Computed values

## KMgBr3 (space group P63/mmc)
HSE06 hybrid DFT results
theoretical energy band gap: 5.07 eV

## La2SnS4 (space group Cc)
HSE06 with spin-orbit coupling results
theoretical energy band gap: 2.07 eV

## TlCaSbTe3 (space group C2/m)
rev-vdW-DF2 results
theoretical energy band gap: 0.67 eV

## CsCuHfS3 (space group Cmcm)
HSE06 hybrid DFT results
theoretical energy band gap: 1.67 eV
measured: band gap 1.7 eV (powder, diffuse reflectance)

## Na2POS2 (space group C2/m)
HSE06 hybrid DFT results
theoretical energy band gap: 4.25 eV

## SrMgGe (space group Pnma)
HSE06 hybrid DFT results
theoretical energy band gap: 0.40 eV

## SnBrF (space group P21)
G0W0 with spin-orbit coupling results
theoretical energy band gap: 4.08 eV

## LiSr4B3N6 (space group Im-3m)
r2SCAN+rVV10 results
theoretical energy band gap: 2.55 eV